SevenNet-l3i5 (machine-learned potential) predicts that tetragonal Hf1 O6 Pb2 Ti1 [P4/mmm] has a Voigt–Reuss–Hill shear modulus of 83.65 GPa, a Young's modulus (Voigt–Reuss–Hill average) of 215.4 GPa, an elastic stiffness c11 of 281.5 GPa, an elastic stiffness c12 of 126.9 GPa, an elastic stiffness c13 of 102.7 GPa and an elastic stiffness c33 of 295.2 GPa. PET-MAD-S 1.6 (machine-learned potential) predicts that Al2SeS [Pmn21] has a Voigt–Reuss–Hill shear modulus of 18.61 GPa, a Young's modulus (Voigt–Reuss–Hill average) of 48.02 GPa, a Poisson's ratio (Hill) of 0.290, a longitudinal wave velocity of the polycrystalline aggregate of 4.760 km s⁻¹, a polycrystalline shear wave velocity of 2.589 km s⁻¹ and a Debye temperature derived from elastic moduli of 295.4 K. PET-OMat-S (machine-learned potential) predicts that NbMo2CrN4 [P2/m] has a Voigt–Reuss–Hill shear modulus of 191.3 GPa, a Young's modulus (Voigt–Reuss–Hill average) of 473.8 GPa, a Poisson's ratio (Hill) of 0.239, a longitudinal wave velocity of the polycrystalline aggregate of 8.229 km s⁻¹, a polycrystalline shear wave velocity of 4.822 km s⁻¹ and a Debye temperature derived from elastic moduli of 741.0 K. DFT-LDA gives trigonal Hg6 S2 Se3 Te1 [P3m1] a Voigt–Reuss–Hill shear modulus of 14.48 GPa, a Young's modulus (Voigt–Reuss–Hill average) of 40.06 GPa, an elastic stiffness c11 of 77.11 GPa, an elastic stiffness c12 of 50.32 GPa, an elastic stiffness c13 of 42.40 GPa and an elastic stiffness c33 of 90.57 GPa. Experiment gives GaN (P63mc) a shear modulus of 123 GPa (isotropic average of measured elastic constants), a Young's modulus of 305 GPa (hexagonal, Voigt average of measured single-crystal stiffnesses), a C11 of 390 GPa (single crystal, 300 K), a C12 of 145 GPa (single crystal, 300 K) and a C13 of 110 GPa (wurtzite, 298 K). DFT-LDA predicts that wurtzite gallium mononitride [P6_3mc] has a Voigt–Reuss–Hill shear modulus of 111.4 GPa, a Young's modulus (Voigt–Reuss–Hill average) of 281.6 GPa, an elastic stiffness c11 of 360.3 GPa, an elastic stiffness c12 of 135.4 GPa and an elastic stiffness c13 of 98.75 GPa. MEAM (force field) predicts that MnCo3 [P-6m2] has a Voigt–Reuss–Hill shear modulus of 70.44 GPa, a Young's modulus (Voigt–Reuss–Hill average) of 187.4 GPa, an elastic stiffness c11 of 291.6 GPa, an elastic stiffness c12 of 139.5 GPa, an elastic stiffness c13 of 123.9 GPa and an elastic stiffness c33 of 300.2 GPa. Stillinger-Weber (force field) predicts that trigonal Hg6 S1 Se2 Te3 [P3m1] has a Voigt–Reuss–Hill shear modulus of 16.29 GPa, a Young's modulus (Voigt–Reuss–Hill average) of 43.90 GPa, an elastic stiffness c11 of 71.04 GPa, an elastic stiffness c12 of 37.39 GPa, an elastic stiffness c13 of 34.95 GPa and an elastic stiffness c33 of 75.84 GPa. DFT (PBEsol) gives rhombohedral Al1 N4 Sc2 Y1 [R-3m] a Voigt–Reuss–Hill shear modulus of 133.6 GPa, a Young's modulus (Voigt–Reuss–Hill average) of 329.3 GPa, an elastic stiffness c11 of 383.3 GPa, an elastic stiffness c12 of 127.1 GPa, an elastic stiffness c13 of 98.16 GPa and an elastic stiffness c33 of 433.6 GPa. PET-OMAD-S (machine-learned potential) predicts that monoclinic Ge6 Si5 Sn1 [Pm] has a Voigt–Reuss–Hill shear modulus of 38.71 GPa, a Young's modulus (Voigt–Reuss–Hill average) of 98.15 GPa, a Poisson's ratio (Hill) of 0.268, a Vickers hardness predicted by an empirical model of 5.845 GPa, a longitudinal wave velocity of the polycrystalline aggregate of 5.319 km s⁻¹ and a polycrystalline shear wave velocity of 2.995 km s⁻¹. Experimentally, CdTe (F-43m) has a shear modulus of 14.2 GPa, a Young's modulus of 37 GPa (zincblende), a C11 of 53.3 GPa (zinc blende), a C12 of 36.7 GPa (cubic) and a C44 of 20.2 GPa (300 K). DFT-LDA gives cubic cadmium(II) telluride a Voigt–Reuss–Hill shear modulus of 15.20 GPa, a Young's modulus (Voigt–Reuss–Hill average) of 41.00 GPa, an elastic stiffness c11 of 57.60 GPa, an elastic stiffness c12 of 38.98 GPa and an elastic stiffness c44 of 21.11 GPa. rigid-ion Morse (force field) gives hexagonal octalithium stannate (Li8SnO6) [P6_3cm] a Voigt–Reuss–Hill shear modulus of 21.12 GPa, a Young's modulus (Voigt–Reuss–Hill average) of 59.28 GPa, an elastic stiffness c11 of 125.1 GPa, an elastic stiffness c12 of 101.0 GPa, an elastic stiffness c13 of 75.88 GPa and an elastic stiffness c33 of 165.1 GPa. r²SCAN+rVV10 predicts that marcasite-type ruthenium diarsenide has a Voigt–Reuss–Hill shear modulus of 121.3 GPa, a Young's modulus (Voigt–Reuss–Hill average) of 293.4 GPa, a Poisson's ratio (Hill) of 0.210, a longitudinal wave velocity of the polycrystalline aggregate of 6.311 km s⁻¹ and a polycrystalline shear wave velocity of 3.825 km s⁻¹. Experiment gives AlN (P63mc) a shear modulus of 131 GPa, a Young's modulus of 308 GPa (298 K), a Poisson's ratio of 0.25 (ceramic, hot-pressed), a longitudinal speed of sound of 10400 m/s (single crystal, thickness extensional mode) and a transverse speed of sound of 6.4 km/s (from the single-crystal elastic constants). PET-OMat-S (machine-learned potential) gives AlN [Fm-3m] a Voigt–Reuss–Hill shear modulus of 187.5 GPa, a Young's modulus (Voigt–Reuss–Hill average) of 441.3 GPa, a total energy per atom referenced to the wurtzite (B4) structure of 178.0 meV atom⁻¹, a Poisson's ratio (Hill) of 0.177, a longitudinal wave velocity of the polycrystalline aggregate of 10.87 km s⁻¹ and a polycrystalline shear wave velocity of 6.811 km s⁻¹. PET-OMat-S (machine-learned potential) gives orthorhombic ordered NbAs0.25P0.75 [Pmm2] a Voigt–Reuss–Hill shear modulus of 100.5 GPa, a Young's modulus (Voigt–Reuss–Hill average) of 253.2 GPa, a Poisson's ratio (Hill) of 0.261, a longitudinal wave velocity of the polycrystalline aggregate of 6.781 km s⁻¹, a polycrystalline shear wave velocity of 3.858 km s⁻¹ and a Debye temperature derived from elastic moduli of 500.6 K. PET-MAD-S 1.6 (machine-learned potential) gives K5AgTe3 [P-62m] a Voigt–Reuss–Hill shear modulus of 2.87 GPa, a Young's modulus (Voigt–Reuss–Hill average) of 7.90 GPa, an elastic stiffness c11 of 24.65 GPa, an elastic stiffness c12 of 17.26 GPa, an elastic stiffness c13 of 0.14 GPa and an elastic stiffness c33 of 18.28 GPa. PET-OMat-S (machine-learned potential) gives Zn2SSe [P3m1] a Voigt–Reuss–Hill shear modulus of 29.38 GPa, a Young's modulus (Voigt–Reuss–Hill average) of 76.11 GPa, an elastic stiffness c11 of 103.2 GPa, an elastic stiffness c12 of 46.08 GPa, an elastic stiffness c13 of 34.85 GPa and an elastic stiffness c33 of 120.4 GPa.